Calculated properties

Q: What does PBEsol give for TiRu₃Al₆ (No. 38) (+2% biaxial strain in the (010) plane, other dimensions held)?
A: The density of states within about 0.2 eV of the Fermi level is 0.443 states/eV per atom, the energy relative to the unstrained cell is 12.80 meV/atom and the mean in-plane stress, positive in tension is 6.900 GPa.

Q: What does PBE give for TlInAsBr (No. 69) (+1.5% biaxial strain in the (001) plane)?
A: The computed band gap is 0.00 eV.

Q: What does LDA give for W₆NiZn (No. 200)?
A: The density of states within about 0.2 eV of the Fermi level is 0.738 states/eV per atom.

Task: estimate the LDA result for Mn₃Co₄ (No. 166).
Answer: density 9.731 g/cm³, mean distance to the nearest neighbour 2.382 Å, lattice constant a 2.393 Å, lattice constant c 41.35 Å and mean distance from the Mn site to its 12 nearest neighbours 2.396 Å

Q: What does SCAN give for SnPb₃CGe₃ (No. 8) (remark: doubtful: it includes the strain energy of another functional's geometry)?
A: The formation energy is 0.52 eV per atom.

Q: What does rev-vdW-DF2 give for BaSnCO (No. 156) (on the lattice of PbSnCO)?
A: The mean electron effective mass is 0.11 electron masses.

Task: estimate the PBEsol result for Al₇P₆As (No. 8).
Answer: transverse speed of sound in a polycrystal 4.178 km/s and elastic Debye temperature 503.8 K

Q: What does r2SCAN give for a sheet of Sb2Te3 (+2% biaxial strain in its plane)?
A: The electron affinity is 4.56 eV.

Task: estimate the PBE result for CoPdCu (P-3m1) (-0.75% biaxial strain in the (0001) plane).
Answer: density of states within about 0.2 eV of the Fermi level 0.918 states/eV per atom, spin polarisation near the Fermi level -61.05 % and largest spin moment on one atom 1.727 μB

Task: estimate the PBE0@PBE result for cubic Sr₂CdWO₆.
Answer: computed band gap 5.45 eV

Q: What does rev-vdW-DF2 give for WReS₄ (No. 187) (at 3 GPa)?
A: The density of states within about 0.2 eV of the Fermi level is 0.553 states/eV per atom and the largest spin moment on one atom is 0.000 μB.

Task: estimate the PET-OMat-S (machine-learned potential) result for L21 MnRh₂Sn (remark: without LO-TO splitting).
Answer: highest zone-center phonon frequency 198 cm⁻¹

Q: What does PET-OMAD-S (machine-learned potential) give for YNbO4 (Cmmm) (at 2.5 GPa)?
A: The volume is 12.9 Å³ per atom.
Experiment gives YNbO4 (C2/c) at ambient pressure a volume of 12.36 Å³/atom (diffraction).

Task: estimate the PBEsol result for rhombohedral perovskite HgTiO₃ (No. 167) (+2% uniaxial strain along [1-100]).
Answer: volume 11.4 Å³ per atom

Task: estimate the PBE result for Co9S8 (Fm-3m) (+0.75% biaxial strain in the (001) plane).
Answer: volume 13.9 Å³ per atom
In the lab, unstrained Co9S8 (Fm-3m) shows a volume of 14.39 Å³/atom (diffraction).

Task: estimate the PBEsol result for BaSnZr2O6 (Pmm2).
Answer: computed band gap 2.81 eV

Q: What does LDA give for InBAs₂ (No. 115) (+4.5% biaxial strain in the (001) plane, other dimensions held) (remark: without LO-TO splitting)?
A: The highest zone-center phonon frequency is 541 cm⁻¹.

Q: What does LDA give for In₂NAs (No. 115)?
A: The mean Fermi velocity is 2.717 10⁵ m/s.

Task: estimate the PBE result for 4H-ZnS (P63mc) (started as P63mc) (remark: without LO-TO splitting).
Answer: highest zone-center phonon frequency 325 cm⁻¹
Measurements on ZnS (F-43m) find a highest zone-centre phonon of 276.9 cm⁻¹ (inelastic neutron scattering at room temperature).

Q: What does GFN1-xTB (tight binding) give for WMoS₂Se₂ (No. 6)?
A: The bulk modulus is 54 GPa.

Q: What does revTPSS give for MoNbSi₂ (No. 166) (remark: doubtful: it includes the strain energy of another functional's geometry)?
A: The formation energy is -0.03 eV per atom.

Task: estimate the PBE result for In2Ga3AlAs6 (Cm).
Answer: volume 25.8 Å³ per atom

Q: What does PBEsol+SOC give for Sc₂InAlN₄ (No. 119)?
A: The hole mass (harmonic mean over directions) is 0.650 m_e.

Q: What does r2SCAN give for HfSn₃O₈ (No. 21) (-1.5% biaxial strain in the (001) plane)?
A: The computed smallest direct gap is 3.336 eV.